Q: What does DFT (r2SCAN) give for manganese dioxide (#102) (12 GPa)?
A: The magnetic moment is 0.00 μB per atom.

Q: What does HSE06+D3(BJ)-ATM give for Sc$_3$Al$_2$N$_5$ (scandium aluminum nitride) (#139)?
A: The calculated minimum direct band gap is 1.156 eV.

Task: estimate the DFT (PBEsol) result for B2 AgSc (Pm-3m).
Answer: elastic stiffness coefficient c$_{44}$ 51.55 GPa, Hill-averaged Poisson ratio 0.341, longitudinal sound velocity v$_l$ (polycrystalline) 4.617 km s⁻¹, isotropic aggregate V$_S$ 2.268 km s⁻¹ and Debye temperature from elastic constants 282.9 K

Task: estimate the DFT (r2SCAN) result for CsAu$_3$Se$_2$ (cesium gold selenide) (#164) (biaxial ε$_∥$ = -1.5%, (10$\bar{1}$0) plane).
Answer: strain energy E$_s$ 0.617 meV per atom and mean in-plane normal stress in the tension-positive convention -0.217 GPa

Task: estimate the DFT (LDA) result for MgSn$_2$ZnO$_4$ (magnesium tin zinc oxide) (#156).
Answer: calculated bandgap energy 0.00 eV

Q: What does r²SCAN+rVV10 give for boron arsenide (#156)?
A: The lowest zone-center optical phonon frequency (negative if imaginary) is 28.76 1/cm.

Q: What does SevenNet-0 (machine-learned potential) give for HfZrO4 (P-4m2) (+1.6% uniaxial strain along [001])?
A: The average volume per atom is 11.6 Å^3/atom.

Q: What does DFT (PBEsol) give for HfGe$_2$TiO$_8$ (#12)?
A: The static dielectric constant is 31.9.

Q: What does DFT (PBE) give for RbKCd$_2$F$_6$ (rubidium potassium cadmium fluoride) (#225)?
A: The lowest zone-center optical phonon frequency (negative if imaginary) is -80.24 1/cm, the mean electronic dielectric constant ε$_∞$ is 2.355, the n$_{avg}$ (long-wavelength limit, mean over directions) is 1.535 and the signed birefringence (n$_ε$ − n$_ω$) is 0.000.

Q: What does DFT (PBEsol) give for BaSrZrSnO6 (P42/m) (remark: doubtful)?
A: The m$_h$* (harmonic average over directions) is 2.078 m_e.

Task: estimate the DFT (PBE) result for TmCo4Ge2 (P42/mnm).
Answer: lattice parameter along the a axis 7.218 Å and c 3.689 Å

Task: estimate the DFT (r2SCAN) result for Hf2ZrTiO8 (I-42m) (+1% uniaxial strain along [110]) (remark: doubtful).
Answer: effective mass of electrons 2.62 m_e

Q: What does SevenNet-l3i5 (machine-learned potential) give for Zr2Al (I4/mcm) (+1% biaxial strain in the (001) plane, other dimensions held)?
A: The strain energy E$_s$ is 2.780 meV per atom and the mean in-plane normal stress in the tension-positive convention is 2.055 GPa.

Q: What does DFT (PBEsol) give for BST50 (#160) (biaxial ε$_∥$ = +0.75%, (0001) plane)?
A: The lattice parameter along the a axis is 5.627 Å, the c is 13.67 Å, the D$_{calc}$ is 5.538 g/cm^3, the average nearest-neighbour interatomic distance is 2.060 Å, the shortest Ba nearest-neighbour distance is 2.747 Å and the d$_{max}$ from Ba to its first coordination shell is 2.850 Å.

Task: estimate the MS2 result for K2NiF4-type Sr$_2$ZrO$_4$ (remark: doubtful).
Answer: effective mass of electrons 0.53 m_e

Task: estimate the r²SCAN+rVV10 result for titanium nitride (#216).
Answer: DOS near E$_F$ (about ±0.2 eV) 0.380 states/eV per atom and ⟨v$_F$⟩ 5.621 10⁵ m/s

Task: estimate the DFT (PBEsol) result for Pt$_5$InAs (platinum indium arsenide) (#123) (lattice parameters set to Pt$_5$InSi values).
Answer: DOS near E$_F$ (about ±0.2 eV) 0.180 states/eV per atom

Q: What does DFT (PBEsol) give for NaAgIn$_2$S$_4$ (sodium silver indium sulfide) (#12) (1 GPa)?
A: The average volume per atom is 19.8 Å^3/atom.

Task: estimate the DFT (PBEsol) result for Cd$_6$S$_5$Se (#156) (biaxial ε$_∥$ = +0.8%, (10$\bar{1}$0) plane).
Answer: calculated minimum direct band gap 0.655 eV

Q: What does DFT (PBEsol) give for CsBe$_2$BO$_3$F$_2$ (#155)?
A: The average volume per atom is 13.5 Å^3/atom.
In experiments on it, the volume is 13.58 Å³/atom (293 K, diffraction).

Task: estimate the DFT (PBEsol) result for Sc$_4$IrPtGa$_2$ intermetallic (#166) (biaxial ε$_∥$ = -0.8%, (0001) plane).
Answer: average volume per atom 17.3 Å^3/atom

Task: estimate the DFT (PBEsol) result for Sc$_2$InAlO$_6$ (scandium indium aluminum oxide) (#146) (remark: without LO-TO splitting).
Answer: maximum zone-center phonon frequency (no LO-TO splitting) 656 1/cm

Q: What does DFT (PBEsol) give for vacancy-ordered double perovskite cesium tellurium chloride (biaxial ε$_∥$ = -2%, (001) plane) (remark: without LO-TO splitting)?
A: The maximum zone-center phonon frequency (no LO-TO splitting) is 280 1/cm.
Measurements on unstrained Cs2TeCl6 (Fm-3m) find a highest zone-centre phonon of 286 cm⁻¹ (powder, Raman).

Q: What does GW (G0W0@PBE) give for 1T-tin diselenide (+1% strain applied along the [1$\bar{1}$00] axis)?
A: The calculated minimum direct band gap is 1.212 eV.
As measured, unstrained SnSe2 (CdI2 type (C6), P-3m1) has a smallest direct gap of 1.62 eV (direct transition, optical absorption).